Calculated properties

Task: estimate the GFN1-xTB (tight binding) result for Ag5FBr4 in I4/mmm (remark: without LO-TO splitting).
Answer: highest-frequency Γ mode without LO–TO splitting 251 cm⁻¹

Q: What does WC give for hcp Ru in P63/mmc (remark: without LO-TO splitting)?
A: The highest-frequency Γ mode without LO–TO splitting is 270 cm⁻¹.

When unstrained ZnTe (zinc blende, F-43m) is measured, the highest zone-centre phonon is 177 cm⁻¹ (single crystal, 300 K, off-resonance Raman).
Q: What does PBE give for zinc telluride (ZnTe) ([110] axis strained uniaxially by +3%) (remark: without LO-TO splitting)?
A: The highest-frequency Γ mode without LO–TO splitting is 168 cm⁻¹.

Q: What does SCC-DFTB (tight binding) give for hcp Ag in P63/mmc (+1% uniaxial strain along [0001], other dimensions held) (remark: without LO-TO splitting)?
A: The highest-frequency Γ mode without LO–TO splitting is 106 cm⁻¹.

Task: estimate the PBEsol result for Pb2ZrTiO6 in I4mm (remark: without LO-TO splitting).
Answer: highest-frequency Γ mode without LO–TO splitting 801 cm⁻¹

Measurements on TaAs2 (C2/m) find a highest zone-centre phonon of 286.3 cm⁻¹ (monoclinic, single crystal, 10 K, polarized Raman scattering).
Task: estimate the PBEsol result for tantalum arsenide (TaAs2) in C2/m (remark: without LO-TO splitting).
Answer: highest-frequency Γ mode without LO–TO splitting 281 cm⁻¹

Q: What does PET-OMat-S (machine-learned potential) give for CdZnSSe in P3m1 (-0.8% uniaxial strain along [0001]) (remark: without LO-TO splitting)?
A: The highest-frequency Γ mode without LO–TO splitting is 265 cm⁻¹.

Task: estimate the GFN1-xTB (tight binding) result for a 2D slab of tungsten molybdenum sulfide (WMoS4) (remark: without LO-TO splitting).
Answer: highest-frequency Γ mode without LO–TO splitting 433 cm⁻¹

Q: What does PBEsol give for half-Heusler TiCoAs in F-43m (at 5 GPa) (remark: without LO-TO splitting)?
A: The highest-frequency Γ mode without LO–TO splitting is 309 cm⁻¹.

Task: estimate the r2SCAN result for indium aluminum nitride (InAlN2) in Pmc21 (+2.4% equibiaxial strain in (001)) (remark: without LO-TO splitting).
Answer: highest-frequency Γ mode without LO–TO splitting 709 cm⁻¹

Task: estimate the PBEsol result for NbFeSb in F-43m (remark: without LO-TO splitting).
Answer: highest-frequency Γ mode without LO–TO splitting 271 cm⁻¹

Task: estimate the PBE result for niobium chromium nitride (NbCrN) in P4/nmm (remark: without LO-TO splitting).
Answer: highest-frequency Γ mode without LO–TO splitting 559 cm⁻¹

Q: What does PET-OMat-S+D3(BJ) (machine-learned potential) give for In8Te2Se3S3 in Cm (remark: without LO-TO splitting)?
A: The highest-frequency Γ mode without LO–TO splitting is 272 cm⁻¹.

Task: estimate the MACE-MPA-0 (machine-learned potential) result for AlInGa2O6 in R3 (remark: without LO-TO splitting).
Answer: highest-frequency Γ mode without LO–TO splitting 644 cm⁻¹

Q: What does LDA give for fluorite-type CoSi2 in Fm-3m (remark: without LO-TO splitting)?
A: The highest-frequency Γ mode without LO–TO splitting is 348 cm⁻¹.

Task: estimate the r2SCAN+D3(BJ) result for cadmium chloride (CdCl2) in R-3m (+1.5% equibiaxial strain in (0001)) (remark: without LO-TO splitting).
Answer: highest-frequency Γ mode without LO–TO splitting 230 cm⁻¹